r2SCAN+D3(BJ) run on hexagonal GaNbSe2Te2 (P-6m2) finished: volume = 24 Å³/atom
r2SCAN meta-GGA run on Y2AlN3 (C2/m) finished: volume = 13 Å³/atom
PET-MAD-S 1.6 (machine-learned potential) run on monoclinic Au2CuSn3 (C2/m), under biaxial strain of +0.5% in the (001) plane finished: volume = 22 Å³/atom
SevenNet-l3i5 (machine-learned potential) run on orthorhombic In4P2AsSb (Pmm2) finished: volume = 30 Å³/atom
DFT (PBE) run on ZnTe (F-43m) finished: volume = 30 Å³/atom; vs expt.: volume 28.08 Å³/atom (diffraction)
r2SCAN meta-GGA run on hexagonal CoAl (P6_3/mmc), without spin polarization finished: volume = 12 Å³/atom
DFT (PBE) run on rhombohedral Ca2Pd3Ge (R-3m) finished: volume = 19 Å³/atom
PBE+D3(BJ) run on trigonal Ag2CoGeO4 (P-3m1), under biaxial strain of +1% in the (10-10) plane finished: volume = 13 Å³/atom
EAM (force field) run on Cu2Co3 (P-3m1) finished: volume = 13 Å³/atom
PET-OMat-S+D3(BJ) (machine-learned potential) run on tetragonal LiAlCl4 (P-4m2) finished: volume = 20 Å³/atom; vs expt.: LiAlCl4 (P21/c): volume 24.63 Å³/atom (diffraction)
DFT (PBEsol) run on ZrMoCS (P-6m2), -0.5% biaxial strain in the (0001) plane finished: volume = 14 Å³/atom
LAK run on PbHgSe2 (R-3m) finished: volume = 28 Å³/atom
DFT (PBEsol) run on orthorhombic AgLi2F3 (Immm), under 4.5 GPa pressure finished: volume = 10 Å³/atom
r2SCAN meta-GGA run on NaBiZr2O6 (R3) finished: volume = 14 Å³/atom
DFT (PBE) run on hexagonal Si3P4 (P6_3/m), under 0.5 GPa pressure finished: volume = 22 Å³/atom
PET-OMat-S (machine-learned potential) run on orthorhombic Pt3Zn3Ga2 (Pmm2) finished: volume = 15 Å³/atom